Within DFT (r2SCAN), CaGd<sub>2</sub>Se<sub>4</sub> in Fd-3m, #227 is found to have a volume of 31.4 Å³/atom. MgCd<sub>2</sub>WO<sub>6</sub> in C2, #5 was studied in r2SCANh, where its calculated band gap equals 3.56 eV. K3AuO2 in P42/mnm was studied in DFT (PBE), where its volume equals 23.5 Å³/atom. MgCoO<sub>2</sub> in C2/c, #15 was studied in r2SCAN+U, where its volume equals 9.5 Å³/atom. Within DFT (r2SCAN), Tl<sub>4</sub>BaSBr<sub>4</sub> in I4/m, #87 is found to have a density of 5.89 g/cm³, an energy above competing phases of 38 meV/atom and a cohesive energy of 3.12 eV/atom. Within DFT (r2SCAN), RbCu<sub>2</sub>F<sub>7</sub> in Cmmm, #65 is found to have a net magnetic moment of 0.00 μB/atom. Within DFT (r2SCAN), ordered In<sub>0.5</sub>Ga<sub>0.5</sub>Te in Cm, #8 is found to have an electronic permittivity by r2SCAN of 7.95. YI<sub>3</sub> in P6<sub>3</sub>/mmc, #194 was studied in DFT (r2SCAN), where its electronic permittivity by r2SCAN equals 3.78. Within r2SCAN+U, SrYMnFeO6 in P-1 is found to have a net magnetic moment of 0.80 μB/atom. The (001) surface of Ti4ReAl3 in I4/mmm was studied in DFT (r2SCAN), where its surface energy equals 1.84 J/m2. ScNi4P2 in P42/mnm was studied in DFT (r2SCAN), where its volume equals 12.0 Å³/atom. Experimentally, MgSiO3 (enstatite, Pbca) has a band gap of 8.8 eV (300 K, normal-incidence specular reflectance). Within an optimally tuned hybrid, akimotoite (MgSiO<sub>3</sub>) in R-3, #148 is found to have a calculated band gap of 9.87 eV. Measurements on NiWO4 (P2/c) find a volume of 10.65 Å³/atom (diffraction). Within DFT (PBE), NiWO<sub>4</sub> in P4<sub>2</sub>/m, #84 is found to have a volume of 23.2 Å³/atom. Within DFT (PBE), MgAg<sub>2</sub>Ga in Fm-3m, #225 is found to have a shear modulus of 19 GPa and a Young's modulus of 52 GPa. rhombohedral CrCl<sub>3</sub> in R-3, #148 (double counting: following, kelvin: 600) was studied in PBEsol+DMFT at 600 K, where its magnetic ions' share of the states at the poorer edge of the gap by DMFT, taken as 0 if there is no gap or a wide band sets it equals 66 % and its mean lasting moment of the Cr atoms by DMFT equals 3.0 μB. Within r2SCAN+rVV10, CsVO<sub>2</sub> in I-42d, #122 is found to have a volume of 18.2 Å³/atom. AgMoO<sub>2</sub>F<sub>4</sub> in P2/m, #10 was studied in r2SCAN+U, where its net magnetic moment equals 0.00 μB/atom. Within r2SCAN+rVV10, Th<sub>2</sub>CI<sub>2</sub> in P-3m1, #164 is found to have a formation energy of -1.10 eV/atom. AgInCr<sub>4</sub>Se<sub>8</sub> in F-43m, #216 was studied in DFT (r2SCAN), where its density equals 5.63 g/cm³, its energy above competing phases equals -30 meV/atom and its cohesive energy equals 3.60 eV/atom. Within DFT (r2SCAN), Cu<sub>4</sub>Au<sub>2</sub>O<sub>7</sub> in C2, #5 is found to have a volume of 12.3 Å³/atom. Na2BiO2Cl in P2/c was studied in HSE06+D3, where its calculated least direct gap equals 3.20 eV, its density equals 5.02 g/cm³ and its energy above competing phases equals 62 meV/atom. Within DFT (r2SCAN), NiPdH in P4/mmm, #123 is found to have a density of 9.73 g/cm³, an energy above competing phases of 136 meV/atom, a cohesive energy of 3.63 eV/atom and a states at Fermi level of 0.70 per eV per atom. Within DFT (r2SCAN), RbMoReAs<sub>2</sub> in P-6m2, #187 is found to have a density of 5.89 g/cm³, an energy above competing phases of -15 meV/atom and a cohesive energy of 4.31 eV/atom. TlBiSI<sub>2</sub> in P2<sub>1</sub>/m, #11 was studied in rev-vdW-DF2, where its calculated band gap of a free layer equals 1.72 eV.